Calculated properties

Crystal & Symmetry & Case & Theory & Remark & Result & expt. \\
\hline
CaNbNO2 & #140 & - & DFT-PBEsol & - & volume per atom 12.0 Å^3/atom & - \\
FeRh4AuGa2 & #123 & - & DFT (LDA) & - & mean density of states in a window of roughly ±0.2 eV centred on EF 0.698 states/eV per atom; spin polarisation in the vicinity of the Fermi level -24.79 %; maximum site-projected spin moment 3.113 μ_B & - \\
NaB6C & #38 & - & DFT-HSE06 & - & longest B bond length in the first coordination shell 1.889 Å & - \\
MnAgCuAl & #216 & - & DFT-r2SCAN & - & computed E_gap 0.00 eV & - \\
In3AsS3 & P21/m & - & WC & - & mean density of states in a window of roughly ±0.4 eV centred on EF 0.179 states/eV per atom & - \\
N2O (dinitrogen monoxide) & #62 & +2.25% shear deformation between [001] and [100] & HSE06+D3 & - & computed minimum vertical band gap 7.730 eV; harmonic average of the effective mass of holes over crystal directions 3.648 m0; energy relative to the unstrained structure 0.123 meV per atom; shear stress τ 0.079 GPa & - \\
CaZrSiGeO7 & #1 & - & DFT-HSE06 & - & longest Ca bond length in the first coordination shell 2.692 Å & - \\
RuNi5 & #65 & - & DFT-PBEsol & - & volume per atom 10.9 Å^3/atom & - \\
Cu3N & Pm-3m & +1.6% biaxial strain in the (110) plane & PET-OMAD-S+D3(BJ) (machine-learned potential) & - & volume per atom 13.2 Å^3/atom & unstrained Cu3N (Pm-3m): volume = 13.87 Å³/atom (diffraction) \\
C6H4BBrO2 & #15 & - & TASK & - & computed E_gap 4.62 eV & - \\
Si8Ge3C3Sn2 & #6 & at 4.5 GPa & DFT-PBEsol & - & mean density of states in a window of roughly ±0.4 eV centred on EF 0.150 states/eV per atom & - \\
C2H4O2SSe & #7 & ε = -3% along [010], all other strain components zero & HSE06+D3 & - & CBM effective mass 1.09 m0 & - \\
Pd3Si4 & #166 & - & vdW-DF2 & doubtful: it relaxed to a cell whose proportions differ from the given one's by over 8% & mean density of states in a window of roughly ±0.2 eV centred on EF 0.459 states/eV per atom & - \\
Fe2Pd6Au & #69 & without spin polarization & DFT (LDA) & doubtful: it includes the strain energy of another functional's geometry & energy relative to the ferromagnetically initialized state 789.4 meV per Fe atom & - \\
Pt3CuAl4 & Pmmm & - & DFT-r2SCAN & - & ΔHf -0.84 eV/atom & - \\
As2S3 & P21/m & - & r²SCAN+D4 & - & computed minimum vertical band gap 0.840 eV & As2S3 (phase not stated): smallest direct gap = 2.8 eV (single crystal, absorption) \\
SnSSe & #6 & - & r²SCAN+D3(BJ) & - & average nearest-neighbor distance at the 6-coordinate Sn site 2.641 Å & - \\
Ga3AsTe3 & #160 & - & DFT-r2SCAN & doubtful: it relaxed to a cell whose proportions differ from the given one's by over 8% & volume per atom 31.5 Å^3/atom & - \\
La3TiAl2O9 & #164 & under biaxial strain of +1.5% in the (11-20) plane & DFT-r2SCAN & - & total magnetic moment per atom 0.07 μ_B/atom & - \\
AlGeTe3 & P-31m & - & DFT-r2SCAN & doubtful: it includes the strain energy of another functional's geometry & ΔHf -0.30 eV/atom & - \\
CaSnCl4 & #12 & under biaxial strain of +1.2% in the (100) plane & r²SCAN+rVV10 & - & longest Ca bond length in the first coordination shell 2.767 Å; strain component in the direction normal to (100) -1.488 % & - \\
YSc4Ir5 & #123 & under biaxial strain of +0.8% in the (001) plane & BEEF-vdW & - & volume per atom 17.7 Å^3/atom & - \\
Na4AlGa3O8 & #1 & - & DFT-PBEsol & - & CBM effective mass 0.37 m0 & - \\
Ag2ZnGa2S5 & #8 & - & DFT-HSE06 & - & computed minimum vertical band gap 1.702 eV & - \\
Mo6Pt7 & R-3m & on the lattice of Ta6Pt7 & HISS & - & mean density of states in a window of roughly ±0.4 eV centred on EF 0.580 states/eV per atom & - \\
Fe3Ni2 & #123 & - & SevenNet-0 (machine-learned potential) & - & volume per atom 11.4 Å^3/atom & - \\
cubic antiperovskite Ca3GeO & #221 & under biaxial strain of +1% in the (001) plane & HSE12s & - & computed E_gap 0.42 eV & Ca3GeO (Imma): optical gap = 0.8 eV (from a Tauc plot for a direct gap, at room temperature, by diffuse reflectance, on a pressed powder) \\
SrZrP2O8 & P-3m1 & - & BEEF-vdW & - & ΔHf -2.87 eV/atom & - \\
VCo4Ga3 & #123 & - & PET-OMat-S (machine-learned potential) & - & incompressibility 170 GPa & - \\
ordered HfSe1.8Te0.2 & #156 & under biaxial strain of -1% in the (0001) plane & HSE06+D3(BJ) & - & computed E_gap 0.00 eV & - \\
Pb5Sn3 & #123 & - & HSEsol & - & computed E_gap 0.00 eV & - \\
GaSeBr7 & #7 & uniaxial strain ∥ [100]: -1% & HSE06+D3(BJ) & - & computed minimum vertical band gap 3.194 eV & - \\